Calculated properties

Al2AsSb (space group R3m, no. 160), neutral aluminum vacancy (next to 1 As and 3 Sb), 28-site supercell by DFT (PBEsol) => mean outward NN displacement Δr around the defect -0.375 Å, maximum atomic displacement in the host lattice 0.438 Å
TiHfCN (11-20) (space group R3m, no. 160), t_film = 7.8 Å by DFT (PBEsol) => mean nearest-neighbour distance 2.087 Å, separation of the film's two opposite outermost atomic planes 6.272 Å, shortest interatomic distance 1.995 Å
germanium oxide, slab model of the (101) surface, thickness ~7 Å, Se replacing the outermost O atoms by DFT (PBEsol) => CBM depth below vacuum 4.57 eV
MgZnTe2 (11-20) (space group R3m, no. 160), t_film = 11.0 Å by DFT (PBEsol) => computed minimum direct energy gap 1.919 eV
Mg2Zn2SnGe3O12 (space group R3, no. 146) by MACE-MPA-0 (machine-learned potential) => bulk modulus 155 GPa
thortveitite-type scandium disilicate (110), t_film = 10.1 Å by AM05 => CBM depth below vacuum 2.75 eV
rock-salt scandium monosulfide (space group Fm-3m, no. 225) by SCAN => computed VBM–CBM gap 0.00 eV; vs experiment: band gap 0 eV (metallic, no gap)
NiFe (001) (space group P2/m, no. 10), t_film = 22.6 Å by DFT (PBE) => net spin moment 1.65 μ_B/atom
CuInHfO4 (space group Imma, no. 74) by DFT-LDA (remark: doubtful: a reported test of magnetic order or of stability may not show what is said of it) => heat of formation -2.34 eV/atom
Pb4SSeTe2 (space group Pmm2) by r2SCAN meta-GGA => computed max. energy gap near EF 0.666 eV, computed energy separation between the highest filled and lowest empty states 0.666 eV
SnSi3 (space group P3m1, no. 156) by SevenNet-0 (machine-learned potential) => V/N 23.6 Å^3/atom
layered lithium cobaltate (11-20) (space group R-3m, no. 166), t_film = 5.6 Å by DFT (PBEsol) => mean nearest-neighbour distance 1.867 Å, separation of the film's two opposite outermost atomic planes 4.082 Å, shortest interatomic distance 1.836 Å
Ti2N2FBr, neutral nitrogen vacancy (site 2 of 2) in a sheet, 24-site supercell by DFT (PBEsol) (remark: doubtful) => work function φ 5.39 eV
Ga2AlAs2Sb (space group Imm2), (010) surface, 6.2 Å film by PBEsol+D3(BJ) (remark: doubtful: it includes the strain energy of another functional's geometry) => specific surface energy 0.94 J m-2
Mg8SiGe3 (space group Pm-3m, no. 221) by DFT (PBE) => lattice parameter a 6.397 Å
SiSn (space group Pmma), (001) surface, 6.1 Å film, hydrogen-capped by HSE06 hybrid DFT => CBM depth below vacuum 3.63 eV
TaMoS2Se2 (space group P3m1, no. 156), bismuth on the selenium site (next to 3 Mo), substituted fraction x = 1/8 by DFT (PBE) (remark: doubtful: it includes the strain energy of another functional's geometry) => energy of substitution 2.06 eV
ScTaGe4 (space group F222) by DFT (PBEsol) => lattice parameter a 5.101 Å, unit-cell parameter b 8.701 Å, c lattice constant 8.944 Å, mass density 8.641 g/cm^3, mean nearest-neighbour distance 2.667 Å, shortest interatomic distance 2.660 Å
CrPtTe2 (space group P-3m1, no. 164) by DFT (PBEsol) => frequency of the lowest Γ-point optical mode (negative values denote imaginary frequencies) 50.27 1/cm
GaAlSb2 (space group R3m), Sn substituting for Al, 1 in 7 by DFT (PBE) => lattice parameter a 4.428 Å, c lattice constant 21.84 Å, mean distance between the dopant and its 4 nearest neighbours 2.864 Å, ΔV/V (per-atom volumes) 2.716 %
Cd4Mg3ZnTe8 (space group I-4m2) by RPBE => directionally averaged hole effective mass (harmonic mean) 0.262 m_0, mixing enthalpy with respect to P-4m2 CdZnTe2 and P-4m2 CdMgTe2 2.370 meV/atom
lithium barium fluoride (space group Pm-3m, no. 221), calcium on the barium site, substituted fraction x = 1/8 by HSE06@PBE => computed max. energy gap near EF 9.044 eV, computed energy separation between the highest filled and lowest empty states 9.044 eV; vs experiment: undoped LiBaF3 (Pm-3m): optical gap 10.08 eV (single crystal, VUV absorption edge)
niobium(IV) carbide (space group F-43m, no. 216) by DFT (PBEsol) => mean density of states in a window of roughly ±0.4 eV centred on EF 0.495 states/eV per atom
Ta2W3Mo (space group Cmm2), (010) surface, 9.1 Å film by optB88-vdW => computed VBM–CBM gap 0.00 eV
Hf2CoNi3Si4 (010) (space group Cm, no. 8), t_film = 7.4 Å by r2SCAN meta-GGA (remark: doubtful: the cells may differ in a second way, such as a distortion that only some of them made, so their differences needn't come from the stated change) => work function φ 4.56 eV
Ga3AsSb2 (space group Imm2), (010) surface, 12.7 Å film by r2SCAN meta-GGA => valence band maximum below the vacuum level 4.77 eV
SrMgSeTe (11-20) (space group R3m, no. 160), t_film = 4.3 Å by HSE06 hybrid DFT => computed minimum direct energy gap 2.857 eV
In2Al3As5 (100) (space group I-4m2, no. 119), t_film = 6.2 Å by SevenNet-l3i5 (machine-learned potential) => specific surface energy 0.56 J m-2
stishovite (silicon dioxide), (100)-oriented surface, t_film = 10.5 Å by HSE06@PBE => CBM depth below vacuum 3.31 eV; vs experiment: SiO2 (amorphous): electron affinity 0.9 eV (300 K, approximate)
Cd4ZnSe4S (space group Cm, no. 8) by PW91 => V/N 28.0 Å^3/atom
LaZn3PbSi (space group P63/mmc, no. 194) by r2SCAN meta-GGA => heat of formation -0.03 eV/atom
KAgO2 (space group Cmcm) by DFT (PBE) => computed max. energy gap near EF 1.173 eV, computed energy separation between the highest filled and lowest empty states 1.034 eV